Simulation summary

Calculations on BaRhP (P213) with r2SCAN yield a magnetic moment per atom of 0.00 Bohr magnetons per atom.

Calculations on Cu3Ge (Cmmm) with r2SCAN yield a magnetic moment per atom of 0.00 Bohr magnetons per atom.

Calculations on Cd4Zr3Sc (Im-3m) with r2SCAN yield a volumetric mass density of 7.37 g/cm3, an E_compound − E_competing phases of 40 meV atom⁻¹, an E_coh of 3.32 eV per atom and a density of states at the Fermi energy of 0.47 per eV per atom.

With HSE06, we obtain for Hf2GeN2I4 (Amm2) a calculated bandgap of 1.71 eV.

With r²SCAN+D4, we obtain for LaHI2 (P6_3/mmc) a volumetric mass density of 5.36 g/cm3 and an E_compound − E_competing phases of -77 meV atom⁻¹.

With r²SCAN+rVV10, for one domain at 0 K, we obtain for Rb2TiOCl4 (P4mm) an absolute value of the piezoelectric charge constant d33 along the c axis of 23.8 pC/N.

Calculations on KGeAs (P63mc) with HSE06 yield a calculated smallest valence-to-conduction band separation at the same k-point of 0.86 eV.

Calculations on WO3 (Cmcm) with r2SCAN yield a mean atomic volume of 12.9 Å³/atom. Experiment gives WO3 (P21/c) a volume of 13.22 Å³/atom (diffraction).